Computed values

hexagonal ordered In₀.₂₅Al₀.₇₅Se (No. 186) by B1WC => strong-absorption edge at α = 10 × 10⁴ cm⁻¹ 3.260 eV, R at 589 nm 21.88 %, RI at 589 nm 2.758, k at 589 nm 0.000, RI at 193 nm 2.246, k at 193 nm 2.345
rhombohedral CaReF₆ (No. 148), -1.6% [0001] uniaxial strain by PBEsol (remark: doubtful: the cell may not be fully relaxed) => strong-absorption edge at α = 10 × 10⁴ cm⁻¹ 5.683 eV, R at 589 nm 4.104 %, RI at 589 nm 1.508, RI at 193 nm 1.563, k at 193 nm 0.914
monoclinic AuTlI₄ (No. 12) by PBEsol => strong-absorption edge at α = 10 × 10⁴ cm⁻¹ 1.069 eV, R at 589 nm 25.81 %, RI at 589 nm 1.971, k at 589 nm 1.341, RI at 193 nm 1.281, k at 193 nm 1.310
reidite (ZrSiO4) (I41/a), at 12 GPa by DD-r2SCANH => strong-absorption edge at α = 10 × 10⁴ cm⁻¹ 7.260 eV, R at 589 nm 9.796 %, RI at 589 nm 1.911, k at 589 nm 0.000, RI at 193 nm 2.179, k at 193 nm 0.000; vs experimental value: ZrSiO4 (zircon, I41/amd) at ambient pressure: refractive index 1.923 (at 589 nm, approximate)
thortveitite-type Mg2As2O7 (C2/m) by DD-r2SCANH => strong-absorption edge at α = 10 × 10⁴ cm⁻¹ 8.175 eV, R at 589 nm 5.613 %, RI at 589 nm 1.621, k at 589 nm 0.000, RI at 193 nm 1.769, k at 193 nm 0.000
monoclinic PdTeO₃ (No. 11), biaxial ε_∥ = +2%, (001) plane by HSE12 => strong-absorption edge at α = 10 × 10⁴ cm⁻¹ 3.885 eV, R at 589 nm 14.89 %, RI at 589 nm 2.257, k at 589 nm 0.000, RI at 193 nm 2.602, k at 193 nm 1.516
cubic LiCu₃ZrTe₄ (No. 215), shear strain of +3.6% between the [001] and [110] directions by r²SCAN => strong-absorption edge at α = 10 × 10⁴ cm⁻¹ 2.201 eV, R at 589 nm 34.73 %, RI at 589 nm 3.851, k at 589 nm 0.264, RI at 193 nm 2.096, k at 193 nm 1.541
ilmenite-type zinc metagermanate, biaxial ε_∥ = -1.5%, (11-20) plane by r²SCAN => strong-absorption edge at α = 10 × 10⁴ cm⁻¹ 4.816 eV, R at 589 nm 11.12 %, RI at 589 nm 2.000, k at 589 nm 0.000, RI at 193 nm 2.284, k at 193 nm 0.341
rhombohedral Sc₆TeO₁₂ (No. 148), pressurized to 8 GPa by HSE06 => strong-absorption edge at α = 10 × 10⁴ cm⁻¹ 6.675 eV, R at 589 nm 10.50 %, RI at 589 nm 1.959, k at 589 nm 0.000, RI at 193 nm 2.455, k at 193 nm 0.093
tetragonal ordered MgSn₀.₅Si₀.₅As₂ (No. 82), +2% biaxial strain in (100), no Poisson relaxation by mTASK => strong-absorption edge at α = 10 × 10⁴ cm⁻¹ 2.675 eV, R at 589 nm 25.23 %, RI at 589 nm 3.018, k at 589 nm 0.001, RI at 193 nm 1.996, k at 193 nm 2.092
N (Pa-3) by r²SCAN => strong-absorption edge at α = 10 × 10⁴ cm⁻¹ 8.911 eV, R at 589 nm 2.860 %, RI at 589 nm 1.407, k at 589 nm 0.000, RI at 193 nm 1.539, k at 193 nm 0.000; vs experimental value: N2 (Pa-3): refractive index 1.22 (film, at 632.8 nm, 20 K)
BaSrLaTaO6 (Cm) by GW (G0W0 from r2SCAN) => strong-absorption edge at α = 10 × 10⁴ cm⁻¹ 5.986 eV, R at 589 nm 11.32 %, RI at 589 nm 2.014, k at 589 nm 0.000, RI at 193 nm 3.017, k at 193 nm 0.512